Calculated properties

Formula; Symmetry; Case; Theory; Remark; Result; experimental value
Mg2GeSiO6; Cc; +2.4% uniaxial strain along [010]; SevenNet-l3i5 (machine-learned potential); -; volume per atom 11.9 Å^3/atom; -
SnGe; P63mc; +1.6% uniaxial strain along [11-20], other dimensions held; PET-OMat-S (machine-learned potential); -; "E(ε) − E(0) 1.812 meV per atom; longitudinal stress in uniaxial tension (+) or compression (−) 1.298 GPa"; -
HfZr3C4; Pm-3m; -; PET-OMat-S (machine-learned potential); -; "G_Hill 158.8 GPa; isotropic Young's modulus in the Voigt–Reuss–Hill (VRH) scheme 385.5 GPa; C11 461.5 GPa; C12 105.6 GPa; C44 147.2 GPa; Poisson's ratio (Voigt–Reuss–Hill average) 0.213"; -
MnCo2Ni; Pmma; +2% uniaxial strain along [010]; PBE; -; "a-axis length 4.950 Å; unit cell dimension b 3.610 Å; c-axis lattice parameter 4.976 Å; density 8.649 g/cc; average nearest-neighbor distance 2.467 Å; smallest first-neighbour distance of manganese 2.460 Å"; -
HfGe2Si3N8; C2; -; rSCAN; doubtful: it includes the strain energy of another functional's geometry; formation energy from the elements -0.80 eV per atom; -
SrCuSb; P6_3/mmc; +2% biaxial strain in the (0001) plane; r2SCAN; -; "E(ε) − E(0) 8.595 meV per atom; average in-plane normal stress (+ tensile, − compressive) 2.645 GPa"; -
K2Ag2GeSe4; Fddd; -; PBE; -; formation energy from the elements -0.64 eV per atom; -
wurtzite MgO; P63mc; -; SevenNet-0 (machine-learned potential); -; volume per atom 12.2 Å^3/atom; MgO (Fm-3m): volume = 9.34 Å³/atom (diffraction)